First-principles data

Crystal	Space group	Case	experimental value	Theory	Remark	Result
rutile tin dioxide	-	under an applied pressure of 8 GPa	SnO2 (P42/mnm) at ambient pressure: electron mobility 240 cm²/(V s) (single crystal, 295 K, Hall mobility, Hall effect); SnO2 (rutile, P42/mnm): electron mobility 240 cm²/(V s) (highest reported, undoped); SnO2 (rutile, P42/mnm) at ambient pressure: electron mobility 250 cm²/(V s)	PBEsol on HSE06 bands + SOC	-	electron mobility at 300 K (mean over directions) 287.0 cm²/(V s); electron mobility at 300 K (in the basal plane) 242.5 cm²/(V s); electron mobility at 300 K (along c) 376.0 cm²/(V s)
TiTaNbAl5	P4/mmm	-	-	PET-OMAD-S (machine-learned potential)	-	shear modulus (Hill average) 70.20 GPa; Young's modulus (Hill average) 176.2 GPa; elastic constant C11 175.8 GPa; elastic constant C12 114.2 GPa; elastic constant C13 73.54 GPa; elastic constant C33 205.9 GPa
ScAgSe2	P-3m1	+1.5% (0001) biaxial strain, out-of-plane dimension fixed	-	PBEsol	-	hole mass (harmonic mean over directions) 0.243 m_e; energy relative to the unstrained cell 4.607 meV/atom; mean in-plane stress, positive in tension 2.368 GPa
rock-salt CsF	Fm-3m	-3% biaxial strain in the (001) plane	unstrained CsF (Fm-3m): band gap 10.0 eV	GLLB-SC	-	theoretical band gap 10.41 eV
AgCuGa	P3m1	-	-	optB88-vdW	-	density of states within about 0.2 eV of the Fermi level 0.316 states/eV per atom; mean Fermi velocity 9.777 10⁵ m/s
nickeline (nickel arsenide)	P63/mmc	under an applied pressure of 10 GPa	NiAs (niccolite, P63/mmc) at ambient pressure: band gap 0 eV (metallic, no gap)	PBEsol	-	theoretical band gap 0.00 eV
WMo2Pt	P4/mmm	-	-	PW91	-	formation energy -0.07 eV per atom
beta-BaCu2S2	-	biaxially strained by +1% in the (001) plane	-	PBEsol	without LO-TO splitting	highest zone-center phonon frequency 297 cm⁻¹